First-principles data

Q: What does PBEsol give for Al<sub>5</sub>Rh<sub>4</sub>Ta (110) [P4/mmm] (8.3 Å thick)?
A: The surface energy is 2.1 J/m2.

Task: estimate the r2SCAN result for RuY<sub>3</sub>Mg<sub>7</sub> [P6<sub>3</sub>/mmc].
Answer: density of states within about 0.4 eV of the Fermi level 0.600 states/eV per atom

Q: What does r2SCAN give for ScLiK<sub>2</sub>Cl<sub>6</sub> (100) [I4/m] (3.4 Å thick)?
A: The electron affinity is 4.1 eV.

Task: estimate the BEEF-vdW result for a neutral missing indium atom (site 3 of 3) in Al<sub>3</sub>GaIn<sub>3</sub>N<sub>7</sub> [R3m] (42-atom cell, μ<sub>i</sub> = μ<sub>i</sub>(pure element)) (remark: doubtful: it includes the strain energy of another functional's geometry).
Answer: defect formation energy 5.1 eV

As measured, Zn3MgO4 (alloy, P63mc) has a band gap of 3.83 eV (film, optical absorption).
Task: estimate the AM05 result for Zn<sub>3</sub>MgO<sub>4</sub> [Pmmm].
Answer: computed band gap 1.4 eV

Task: estimate the r2SCAN result for Zn<sub>2</sub>Rh<sub>3</sub>Mo (101) [P4/mmm] (5.4 Å thick).
Answer: density of states within about 0.2 eV of the Fermi level 0.604 states/eV per atom

Task: estimate the LDA result for a neutral missing tellurium atom (site 4 of 5) in Ge<sub>6</sub>STe<sub>5</sub> [Pm] (24-atom cell, μ<sub>i</sub> = μ<sub>i</sub>(pure element)) (remark: doubtful: it includes the strain energy of another functional's geometry).
Answer: defect formation energy 2.0 eV

Q: What does PBEsol give for indium replacing lead (site 2 of 4) in Cd<sub>2</sub>Pb<sub>4</sub>Se<sub>3</sub>Te<sub>3</sub> [Cm] (substitution level 1/12)?
A: The computed gap between filled and empty levels is 0.000 eV.

Q: What does HSE06 give for Ag4Hg2SiGeS8 [Pm]?
A: The density is 5.384 g/cm³, the mean distance to the nearest neighbour is 2.314 Å, the lattice constant a is 6.650 Å, the lattice constant b is 7.766 Å, the lattice constant c is 7.105 Å and the β of the conventional cell is 90.16 °.

Q: What does HSE06 give for CoNb<sub>2</sub>Si<sub>2</sub> [C2/m]?
A: The density of states within about 0.2 eV of the Fermi level is 0.291 states/eV per atom.

Task: estimate the HISS+SOC result for Sr<sub>2</sub>OTe (110) [Cmcm] (4.1 Å thick).
Answer: computed band gap 2.7 eV

Task: estimate the HSE06 result for a nanosheet of Ga<sub>2</sub>Fe<sub>2</sub>S<sub>5</sub> [P-3m1] (2 monolayers) (remark: not the ground state; doubtful: the cells may be in different spin or electronic states, so their differences needn't come from the stated change).
Answer: computed band gap 1.6 eV

Q: What does GLLB-SC give for Ba<sub>5</sub>P<sub>4</sub> [Cmce]?
A: The computed smallest direct gap is 2.390 eV.

Task: estimate the r2SCAN result for a neutral missing sulfur atom (site 2 of 4) in MoTiS<sub>2</sub>Se<sub>2</sub> [Pm] (24-atom host supercell).
Answer: density of states within about 0.4 eV of the Fermi level 0.341 states/eV per atom

Task: estimate the PBEsol result for ordered In$_{0.75}$Al$_{0.125}$Ga$_{0.125}$Sb [Amm2].
Answer: volume 33 Å³/atom

Q: What does LDA give for Al<sub>5</sub>Ga<sub>2</sub>N<sub>7</sub> (001) [C2/m] (12.8 Å thick) (remark: doubtful: it includes the strain energy of another functional's geometry)?
A: The surface energy is 1.8 J/m2.

Task: estimate the r2SCAN+D3(BJ)-ATM result for InY<sub>3</sub>Mg<sub>2</sub> (110) [P4/mmm] (8.0 Å thick).
Answer: density of states within about 0.2 eV of the Fermi level 1.024 states/eV per atom

Task: estimate the PBEsol result for neutral copper on the platinum site (site 1 of 4) in Zn<sub>2</sub>CuPt<sub>9</sub> [P4/mmm] (48-atom cell, μ<sub>i</sub> = μ<sub>i</sub>(pure element)).
Answer: defect formation energy 0.2 eV

Q: What does r2SCAN give for Mn<sub>2</sub>TaSi [Fm-3m]?
A: The density of states within about 0.2 eV of the Fermi level is 0.641 states/eV per atom, the mean Fermi velocity is 2.587 10⁵ m/s, the spin polarisation near the Fermi level is -98.73 % and the largest spin moment on one atom is 0.650 μB.

Q: What does SevenNet-0 (machine-learned potential) give for MgAcReO6 [P312]?
A: The bulk modulus is 99 GPa.

Task: estimate the SOGGA11 result for GaAlPt<sub>5</sub>Y [Fmm2].
Answer: density of states within about 0.4 eV of the Fermi level 0.239 states/eV per atom

Task: estimate the HSE06 result for Rh<sub>3</sub>Cr<sub>2</sub> [I4/mmm].
Answer: density of states within about 0.4 eV of the Fermi level 0.663 states/eV per atom

Q: What does r2SCAN give for Sn<sub>2</sub>CaRb<sub>2</sub>Se<sub>4</sub> (010) [C2/m] (6.2 Å thick) (remark: doubtful: the cell's symmetry or starting geometry may have kept it from a lower structure)?
A: The surface energy is 0.4 J/m2.

Q: What does PBEsol give for Cl substituting for S (site 2 of 3) in Hf3Sn2S3Se7 [P3m1] (1 in 9) (remark: doubtful: it includes the strain energy of another functional's geometry)?
A: The substitution energy is 0.1 eV.

Q: What does HSE06 give for Zr substituting for Ca in CaAl2O4 [P21/m] (1 in 4)?
A: The computed widest gap near the Fermi level is 4.380 eV, the computed gap between filled and empty levels is 1.595 eV, the net spin moment of the cell is 2 μB and the largest spin moment on one atom is 1.208 μB.

Task: estimate the HSE06 result for Zn<sub>2</sub>C<sub>2</sub>P<sub>3</sub>N [Cc].
Answer: energy of mixing from ZnCN2 and ZnCP2 in the I-42d structure 15.32 meV/atom

Q: What does r2SCAN give for sodium replacing barium in GaBaBO<sub>3</sub>F<sub>2</sub> [P6<sub>3</sub>/m] (substitution level 1/6)?
A: The lattice constant a is 4.892 Å, the lattice constant c is 9.583 Å, the mean distance from the doped site to its 12 nearest neighbours is 2.951 Å and the change in volume per atom is 0.102 %.

Q: What does HSE06 give for In<sub>4</sub>Ag (110) [I4/mmm] (4.6 Å thick) (remark: doubtful)?
A: The density of states within about 0.2 eV of the Fermi level is 0.386 states/eV per atom.

Q: What does PBEsol give for VCaGe<sub>3</sub> [P6<sub>3</sub>/mmc]?
A: The volume is 18 Å³/atom.

Q: What does HSE06 give for Cu<sub>2</sub>SbTe<sub>3</sub> (010) [Cc] (14.7 Å thick)?
A: The work function is 5.3 eV.

Task: estimate the N12-SX result for IrSbTe (001) [P2<sub>1</sub>3] (12.8 Å thick).
Answer: ionization energy 4.9 eV

Task: estimate the r2SCAN result for a (001) film of Ra2AuO3 (about 13 Å thick (on the ordered crystal's own axes), with Ca for the outermost Ra).
Answer: density of states within about 0.2 eV of the Fermi level 0.069 states/eV per atom